Simulation summary

crystal & symmetry & case & experiment & method & remark & result \\
\hline
Sb2S3 & R-3m & +1.5% biaxial strain in the (0001) plane, other dimensions held & - & PBE+D3(BJ) & - & softest optical mode frequency at q = 0 (negative if unstable) 53.92 cm^-1 \\
NbAs & P63mc & - & - & WC & - & avg. Fermi velocity v$_F$ 2.297 10⁵ m/s; total-energy difference E − E_I41md 836.4 meV/atom \\
Bi$_2$Sn$_2$Li$_3$ & #12 & - & - & DFT-PBEsol & - & density of states within about 0.2 eV of the Fermi energy 0.392 states/eV per atom \\
ordered W$_{0.5}$Mo$_{0.5}$Se$_3$ & #123 & - & - & DFT (LDA) & - & volume per atom 28.7 A^3/atom \\
WSeTe & - & 2D slab, strained +3% along both in-plane axes & - & DFT-PBE & without LO-TO splitting & ω$_{max}$(Γ) 264 cm^-1 \\
MnCdCl$_4$ & - & 2D slab & - & PBEsol+U & - & calculated band-gap energy 3.59 eV \\
theta-alumina & #12 & shear strain of +4.5% between the [010] and [100] directions & - & DFT (LDA) & - & mean nearest-neighbour distance 1.782 Å; shortest O–X distance (X in the first shell) 1.752 Å; longest O–X distance (X = first-shell neighbor) 2.000 Å \\
ordered Ti$_{0.5}$Zr$_{0.5}$N & #123 & - & - & SCAN & - & calculated band-gap energy 0.00 eV \\
tungsten & - & - & bulk modulus = 311 GPa (bcc, single crystal, 300 K, adiabatic) & WC & - & incompressibility 324 GPa \\
SnSi3CGe3 & Cm & -1.5% biaxial strain in the (010) plane & - & DFT (LDA) & - & calculated band-gap energy 0.00 eV \\
AlAg$_2$Li & #225 & - & - & DFT-PBEsol & - & density of states within about 0.4 eV of the Fermi energy 0.249 states/eV per atom \\
ordered W$_{0.5}$Mo$_{0.5}$Se$_2$ & #187 & - & W0.5Mo0.5Se2 (monolayer, P63/mmc): optical gap = 1.65 eV (monolayer, 12 K, photoluminescence) & HSE06@PBE & - & calculated band-gap energy 1.20 eV \\
lithium osmate & #167 & under biaxial strain of +1.5% in the (0001) plane, other dimensions fixed & - & LAK & - & calculated band-gap energy 0.00 eV \\
La2ZnSiO6 & P4/mmm & - & - & SevenNet-l3i5 (machine-learned potential) & - & G$_{VRH}$ 77.25 GPa; isotropic Young's modulus in the Voigt–Reuss–Hill (VRH) scheme 203.0 GPa; single-crystal elastic constant C11 279.4 GPa; single-crystal elastic constant C12 145.3 GPa; single-crystal elastic constant C13 118.2 GPa; single-crystal elastic constant C33 316.5 GPa \\
hafnium indium carbide MAX phase & #194 & [1$\bar{1}$00] axis strained uniaxially by -1.2% & - & DFT (LDA) & - & density of states within about 0.2 eV of the Fermi energy 0.249 states/eV per atom \\
Mn$_2$TiBa$_3$O$_9$ & #35 & - & - & PBE+U & - & E$_f$ -2.77 eV/atom \\
Cu$_3$V$_{13}$ & #123 & - & - & DFT (LDA) & - & volume per atom 12.4 A^3/atom \\
cupric oxide & #131 & [100] axis strained uniaxially by +1% & unstrained CuO (C2/c): volume = 9.85 Å³/atom (diffraction) & DFT-PBEsol & - & volume per atom 10.8 A^3/atom \\
Sn$_3$HfSe$_8$ & #47 & - & - & DFT-PBEsol & - & D$_{calc}$ 6.398 g cm⁻³; mean nearest-neighbour distance 2.770 Å; lattice constant a 5.201 Å; cell parameter along the b axis 5.647 Å; c-axis length 10.31 Å; average Se-site bond length (4 nearest neighbors) 2.853 Å \\
TiScN$_2$ & #123 & P4/mmm ordering, 22% unlike pairs & - & DFT-PBE & - & volume per atom 10.5 A^3/atom \\
TaW$_3$ & #10 & - & - & revTPSS & - & volume per atom 16.2 A^3/atom \\
BiSbTe$_3$ & #160 & - & - & MACE-MPA-0+D3(BJ) (machine-learned potential) & - & softest optical mode frequency at q = 0 (negative if unstable) 48.57 cm^-1 \\
CdZn3SO3 & Pm, No. 6 & - & - & DFT-PBEsol & - & softest optical mode frequency at q = 0 (negative if unstable) 41.67 cm^-1 \\
FeRuCo2Ni2 & Pm & - & - & DFT-PBEsol & - & magnetization M 1.12 Bohr magnetons per atom \\